DFT results

At the GGA-PBEsol level, wurtzite CdSe (P63mc) (-1% uniaxial strain along [1-100]) shows a calculated bandgap of 0.5 eV. When unstrained CdSe (α, P63mc) is measured, the band gap is 1.74 eV (298 K).

According to r²SCAN, Na2TiTeO6 (R3, rhombohedral) ((0001)-plane biaxial strain: -1.6%) has a calculated bandgap of 3.4 eV.

At the r²SCAN level, Cs3RbS2 (P-4m2, tetragonal) (at 0.5 GPa) shows a unit-cell edge length a of 5.652 angstrom, a lattice parameter c of 7.992 angstrom, a D_calc of 3.566 g/cm^3 and an average nearest-neighbor distance ⟨dNN⟩ of 3.452 angstrom.

At the HSE level, Sc4TiO4 (I4/m, tetragonal) (at the lattice parameters of Sc4TiN4) shows an electronic DOS in a window of about ±0.2 eV centered on the Fermi energy of 0.511 states/eV per atom.

According to rSCAN, NaMgAs (F-43m, cubic) has an atomic volume of 23 Å³/atom. In experiments on NaMgAs (P4/nmm), the volume is 23.26 Å³/atom (diffraction).

According to r2SCAN+rVV10, 2H-SnS2 (P-3m1, trigonal) ((10-10)-plane biaxial strain: +0.8%) has a strain energy of 0.684 meV per atom and a direction-averaged in-plane stress σip (positive for tension) of 0.656 GPa.

According to DFT-LDA, Ca2H2BrI (P4mm, tetragonal) (at the lattice parameters of Sr2H2BrI) has a static dielectric constant of 15.

At the r2SCAN+rVV10 level, Ni2Cu2Al (I4/mmm, tetragonal) ((001)-plane biaxial strain: +1%) shows an atomic volume of 11 Å³/atom.

According to SG4, K3H2F (Immm, orthorhombic) has a B0 of 18 GPa.

According to r²SCAN, DyV2O6 (P-31m, trigonal) has a magnetic moment of 0.4 μ_B/atom.

At the r²SCAN level, GaAlB2N4 (Amm2) (-2.25% biaxial strain in the (001) plane, other dimensions held) shows a calculated minimum direct energy gap of 3.841 eV.

According to r²SCAN, Si5C3 (I-42m) (+1.5% uniaxial strain along [001]) has an atomic volume of 13 Å³/atom.